crystal; symmetry; system; functional; remark; result; experiment
tungsten niobium oxide (WNbO4); Cmmm, no. 65; pressure: 10 GPa; r2SCAN meta-GGA; -; calculated band gap 0.0 eV; -
W-Ag compound W2Ag; P-3m1, no. 164; -; rSCAN; doubtful: it includes the strain energy of another functional's geometry; energy of formation 0.6 eV per atom; -
Cd5Hg5S2Se8; Cm, no. 8; -; PET-MAD-S 1.6 (machine-learned potential); -; bulk modulus 49 GPa; -
Zn2SnGeO6; R3, no. 146; -; DFT-LDA; doubtful: it includes the strain energy of another functional's geometry; energy of formation -1.7 eV per atom; -
ordered Mg0.5Cd0.5F2; Cmmm, no. 65; under biaxial strain of -3% in the (010) plane; GLLB-SC; -; calculated smallest direct gap 8.165 eV; -
Fe-Pt-Ni compound Fe4PtNi2; R-3m, no. 166; -; SCAN; doubtful: it includes the strain energy of another functional's geometry; energy of formation -0.1 eV per atom; -
Mn-Ag-Al compound Mn2AgAl; P4/mmm, no. 123; collinear AFM, moments changing sign from one (001) plane to the next; DFT (PBEsol); -; volume 14 Å³ per atom; -
CdHfO3 (cadmium hafnate); C2/m, no. 12; -; r2SCAN meta-GGA; -; volume 14 Å³ per atom; -
In4Ga3PAs6; R3m, no. 160; under uniaxial strain of -1.5% in the [0001] direction; PET-OMat-S (machine-learned potential); -; "energy relative to the unstrained cell 1.828 meV/atom; uniaxial stress, positive in tension -1.452 GPa"; -
CuPt-ordered Ga0.5Al0.5As; -; -; vdW-DF-C09; -; "shear modulus (Hill average) 39.96 GPa; Young's modulus (Hill average) 100.6 GPa; Poisson's ratio (Hill average) 0.259; Vickers hardness (empirical estimate) 6.035 GPa; longitudinal speed of sound in a polycrystal 5.286 km/s"; -
Fe-Co-Pt compound Fe2Co5Pt3; P3m1, no. 156; -; PW91; -; net moment 1.4 μB per atom; -
ordered Ga0.875In0.125As; Pm, no. 6; -; MACE-MPA-0 (machine-learned potential); -; bulk modulus 60 GPa; -
Ta; Fm-3m; -; PET-OMat-S (machine-learned potential); -; volume 19 Å³ per atom; Ta (P-421m): volume = 18.41 Å³/atom (diffraction)
AlB3N3P; Imm2; at 3 GPa; rev-vdW-DF2; -; "longest distance from N to its first shell of neighbours 1.449 Å; change in volume -5.862 %"; -
Cd2HgSeTe2; P3m1, no. 156; under biaxial strain of +1.5% in the (0001) plane; DFT-LDA; doubtful: the gap is so narrow that the bands may be crossed or inverted; calculated band gap 0.1 eV; -
magnesium indium aluminum oxide (Mg3InAlO6); R3m, no. 160; -; RPBE; doubtful; hole mass (harmonic mean over directions) 2.286 m_e; -
hafnium tantalum silicide (HfTaSi); Amm2, no. 38; under uniaxial strain of -3% in the [010] direction; DFT (PBE); -; "lattice constant a 4.512 Å; lattice constant b 3.420 Å; lattice constant c 13.56 Å; density 12.30 g/cm³; mean distance to the nearest neighbour 2.763 Å; shortest distance from Ta to its first shell of neighbours 2.681 Å"; -
hafnium zirconium niobium sulfide (HfZrNbS6); P3m1, no. 156; shear strain of +3.6% between the [1-100] and [11-20] directions; PBE+D3(BJ); -; calculated band gap 0.0 eV; -
Ni-Cu compound NiCu3; Cmmm, no. 65; under biaxial strain of +2.4% in the (100) plane; DFT (PBE); -; "density of states within about 0.2 eV of the Fermi level 0.518 states/eV per atom; mean Fermi velocity 4.883 10⁵ m/s; energy relative to the unstrained cell 9.824 meV/atom; mean in-plane stress, positive in tension 5.891 GPa"; -
Rh-Co compound RhCo; R-3m, no. 166; -; DFT (PBEsol); doubtful: it includes the strain energy of another functional's geometry; energy of formation 0.1 eV per atom; -
ZnTaSbO6; F-43m, no. 216; -; DFT (PBEsol); -; volume 13 Å³ per atom; -
alpha-Ga2O3; R-3c; at 2 GPa; DFT (PBEsol); -; "lattice constant a 4.993 Å; lattice constant c 13.41 Å; density 6.452 g/cm³; mean distance to the nearest neighbour 1.926 Å; mean distance from the Ga site to its 6 nearest neighbours 2.000 Å"; "Ga2O3 (R-3c) at ambient pressure: a = 4.982, c = 13.433 Å (powder); Ga2O3 (alpha, R-3c) at ambient pressure: density = 6.44 g/cm³"
ordered Sc0.5In0.5N; R-3m, no. 166; -; DFT (PBEsol); -; calculated band gap 1.8 eV; -
GeSi3O8; Cmmm; -0.8% biaxial strain in the (001) plane; rev-vdW-DF2; -; mean electron mass 0.42 electron masses; -
K2SnF6; P-3; -; r2SCAN meta-GGA; -; mean electron mass 0.72 electron masses; -
GeReS2Se2; P3m1; on the lattice of SnReS2Se2; DFT-LDA; -; "density of states within about 0.2 eV of the Fermi level 0.570 states/eV per atom; spin polarisation near the Fermi level 26.93 %; largest spin moment on one atom 0.605 μB"; -
manganese zinc telluride (MnZnTe2); P-4m2, no. 115; -; DFT (PBEsol); -; calculated band gap 1.1 eV; MnZnTe2 (alloy, F-43m): optical gap = 2.0 eV (UV-vis-NIR absorption edge)
Mn-Pt-Ni compound Mn2PtNi5; Pmmm, no. 47; -; DFT (PBEsol); -; volume 11 Å³ per atom; -
Cs2Ge2Cl3Br3; Cm, no. 8; shear strain of +2.25% between the [001] and [010] directions; DFT-LDA; -; "mean distance to the nearest neighbour 2.754 Å; shortest distance from Cs to its first shell of neighbours 3.577 Å; longest distance from Cs to its first shell of neighbours 3.881 Å"; -
LaZn2; Imma; -; DFT (PBEsol); -; volume 21 Å³ per atom; volume = 23.00 Å³/atom (diffraction)
layered LCO; -; ε = +1.5% along [0001], all other strain components zero; PET-OMAD-S (machine-learned potential); -; "energy relative to the unstrained cell 1.241 meV/atom; uniaxial stress, positive in tension 3.377 GPa"; -
ordered In0.5Ga0.5Sb; P3m1, no. 156; -; r2SCAN+rVV10; -; lowest optical phonon at the zone centre (negative if imaginary) 29.64 cm⁻¹; -